[r²SCAN+SOC] Pt₂Al₃ (P3̄m1, no. 164) (remark: doubtful: it includes the strain energy of another functional's geometry): ΔE_f = -1.07 eV/atom; vs experimental value: formation enthalpy -475 kJ/mol (quoted from the de Boer and Pretorius compilations)
[r2SCAN meta-GGA] Mo₂CoNi (I4/mmm, no. 139): ΔE_f = 0.07 eV/atom
[DFT (PBEsol)] Hf₂GaC (R3̄m, no. 166): ΔE_f = -0.80 eV/atom
[r2SCAN meta-GGA] Ti₆ZnSn (P4/mmm, no. 123), SL with (m, n) = (2, 2): ΔE_f = -0.20 eV/atom
[rev-vdW-DF2] Mg₂RuCu (P4/mmm, no. 123) (remark: doubtful: it includes the strain energy of another functional's geometry): ΔE_f = -0.01 eV/atom
[TM] Ni6CuAu (P2/m), 1 + 1 superlattice (remark: doubtful: it includes the strain energy of another functional's geometry): ΔE_f = 0.10 eV/atom
[WC] W₂B (I4/mcm, no. 140) (remark: doubtful: it includes the strain energy of another functional's geometry): ΔE_f = -0.29 eV/atom; vs experimental value: formation enthalpy -66.9 kJ/mol (tetragonal, 298 K)
[HSE06 hybrid DFT] InNbO₄ (P2₁2₁2, no. 18): ΔE_f = -2.24 eV/atom
[SCAN+rVV10] Nb₂Al₃Pt₃ (Pmmm, no. 47), SL with (m, n) = (1, 1) (remark: doubtful: it includes the strain energy of another functional's geometry): ΔE_f = -0.78 eV/atom
[DFT (PBEsol)] MgHf₂ (R3̄m, no. 166): ΔE_f = 0.05 eV/atom
[RPA@r²SCAN] TiRhNi4 (F-43m): ΔE_f = -0.27 eV/atom
[DFT (PBEsol)] Mg₄NiPdAl₂ (P6̄m2, no. 187), SL with (m, n) = (1, 1): ΔE_f = -0.36 eV/atom
[r²SCAN+rVV10] Os₈AlGa (P4/m, no. 83), SL with (m, n) = (1, 1) (remark: doubtful: it includes the strain energy of another functional's geometry): ΔE_f = 0.14 eV/atom
[DFT-LDA] In2GaAlSb4 (Cm): ΔE_f = -0.10 eV/atom
[PET-MAD-S 1.6 (machine-learned potential)] LiCu₂Pd₂In (P4̄m2, no. 115), SL with (m, n) = (2, 2): ΔE_f = -0.23 eV/atom
[r²SCAN+rVV10] LiCoIrSi (P3m1), 3 + 3 superlattice: ΔE_f = -0.50 eV/atom